DFT results

Task: estimate the HISS result for C6H8N2O2Se (space group P21/c).
Answer: theoretical direct band gap 4.278 eV and orientationally averaged effective hole mass (harmonic average) 4.584 m0

Q: What does PET-OMat-S (machine-learned potential) give for barium tin oxide (space group Pm-3m) (12 GPa)?
A: The shear modulus (VRH average) is 106.9 GPa, the aggregate Young's modulus Y (VRH) is 269.8 GPa, the C11 is 343.8 GPa, the C12 is 111.4 GPa, the C44 is 101.1 GPa and the Poisson's ratio (Voigt–Reuss–Hill average) is 0.262.
Experiment gives BaSnO3 (Pm-3m) at ambient pressure a shear modulus of 99.9 GPa (polycrystal, 95% dense, ultrasonic pulse-echo) and a Young's modulus of 244 GPa (powder, ultrasonic pulse-echo). Experiment gives BaSnO3 (cubic, Pm-3m) at ambient pressure a Poisson's ratio of 0.22 (ceramic, 298 K, about 95% dense, derived from measured E and G).

Task: estimate the DFT-r2SCAN result for La4Au3Li (space group Pmm2).
Answer: average volume per atom 28.1 Å3/atom

Task: estimate the DFT-PBEsol result for FeCoC (space group P2/m) (90-degree spiral spin configuration).
Answer: magnetic moment per atom 0.00 Bohr magnetons per atom

Q: What does DFT-PBEsol give for Sc2InGaO6 (space group R3)?
A: The static dielectric constant ε0 is 17.3.

Task: estimate the rVV10 result for C14H30Cl2N4O8 (space group P1) (3 GPa).
Answer: frequency of the lowest Γ-point optical mode (negative values denote imaginary frequencies) 40.88 1/cm

Q: What does DFT-PBEsol give for Co5Pb (space group Cmmm)?
A: The average volume per atom is 12.2 Å3/atom.

Q: What does DFT (LDA) give for Mn6BGe2 (space group P-62m)?
A: The magnetic moment per atom is 1.61 Bohr magnetons per atom.

Task: estimate the BEEF-vdW result for Y5Sc3Sb6As2 (space group R-3m) (remark: doubtful: it includes the strain energy of another functional's geometry).
Answer: E_f -1.08 eV/atom

Q: What does MS-PBEl give for Cs3TaSe4 (space group I-42m)?
A: The average volume per atom is 53.9 Å3/atom.

Q: What does HSEsol+SOC give for SrNiIn (space group Pnma) (on the lattice of SrPtIn)?
A: The theoretical bandgap is 0.00 eV.

Q: What does DFT-PBEsol give for Co2SbO6 (space group P-31m)?
A: The E_f is -1.22 eV/atom.

Q: What does DFT-HSE06 give for NbAu2Co (space group P4/mmm) (remark: doubtful: the cell isn't fully relaxed)?
A: The average DOS within approximately ±0.2 eV of the Fermi level is 0.601 states/eV per atom, the spin polarization around the Fermi energy is 15.61 % and the highest spin magnetic moment among all atomic sites is 2.477 μ_B.

Q: What does DFT-HSE06 give for In2SnSe (space group Pmn21) (remark: doubtful)?
A: The average DOS within approximately ±0.4 eV of the Fermi level is 0.079 states/eV per atom.

Task: estimate the revPBE0 result for Pb3Hg2S4Te (space group Imm2).
Answer: theoretical direct band gap 2.166 eV

Q: What does HSE12s give for a sheet of ordered GeSe0.5Te0.5 (uniaxially strained by +3% along a shortest lattice vector, transverse dimensions unchanged)?
A: The electron effective mass is 0.11 m0.

Q: What does DFT-PBEsol give for MgMnSe2 (space group P-4m2) (3 GPa)?
A: The lattice parameter a is 4.105 angstrom, the c-axis lattice parameter is 5.698 angstrom, the theoretical density is 4.101 g cm⁻³, the average nearest-neighbor distance ⟨dNN⟩ is 2.486 angstrom, the shortest Mg–neighbor distance in the first coordination shell is 2.524 angstrom and the longest Mg bond length in the first coordination shell is 2.524 angstrom.

Q: What does PET-MAD-S 1.6+D3(BJ) (machine-learned potential) give for Hf3PtS8 (space group P-3m1)?
A: The E_f is -1.56 eV/atom.

Q: What does DFT-PBEsol give for NiMg3 (space group Pm-3m)?
A: The frequency of the lowest Γ-point optical mode (negative values denote imaginary frequencies) is 125.9 1/cm.

Q: What does DFT-HSE06 give for Ba2Ag2ZnO2Se2 (space group I4/mmm)?
A: The average volume per atom is 20.1 Å3/atom.

Q: What does DFT-HSE06 give for ordered Mg0.375Hg0.625S (space group R3m) (2 GPa)?
A: The lattice parameter a is 4.087 angstrom, the c-axis lattice parameter is 79.51 angstrom, the theoretical density is 5.771 g cm⁻³, the average nearest-neighbor distance ⟨dNN⟩ is 2.475 angstrom, the shortest Hg–neighbor distance in the first coordination shell is 2.524 angstrom and the longest Hg bond length in the first coordination shell is 2.539 angstrom.

Task: estimate the revTPSS result for PtCu3 (space group Pmm2) (remark: doubtful: it includes the strain energy of another functional's geometry).
Answer: E_f -0.08 eV/atom
Measurements on PtCu3 (Pm-3m) find a formation enthalpy of -43.2 kJ/mol.

Task: estimate the MACE-MPA-0 (machine-learned potential) result for Zr4SnC2Se (space group P-6m2).
Answer: shear modulus (VRH average) 88.57 GPa, aggregate Young's modulus Y (VRH) 221.2 GPa, C11 255.8 GPa, C12 84.15 GPa, C13 93.68 GPa and C33 266.7 GPa

Task: estimate the PET-MAD-S 1.6 (machine-learned potential) result for Y4Ag3Cd (space group P4/mmm).
Answer: frequency of the lowest Γ-point optical mode (negative values denote imaginary frequencies) 48.27 1/cm